Calculated properties

Formula	Space group	Functional	Result	lab value
BeSiN2	No. 29	DFT (r2SCAN)	cell volume per atom 8.6 Å³/atom	BeSiN2 (Pna21): volume 8.36 Å³/atom (diffraction)
GaAl3O6	P-1	a search for surface states (r²SCAN)	theoretical band gap of the surface at the semilocal level 4.44 eV	-
Mg17Sb4Te11	No. 44	derived from HSE06, and from the study of doping limits (r²SCAN+rVV10, against HSE06's band edges)	Fermi energy range ΔE_F between the two doping limits 0.68 eV	-
PbGe7Si8S32	No. 81	r²SCANh	cell volume per atom 23.6 Å³/atom	-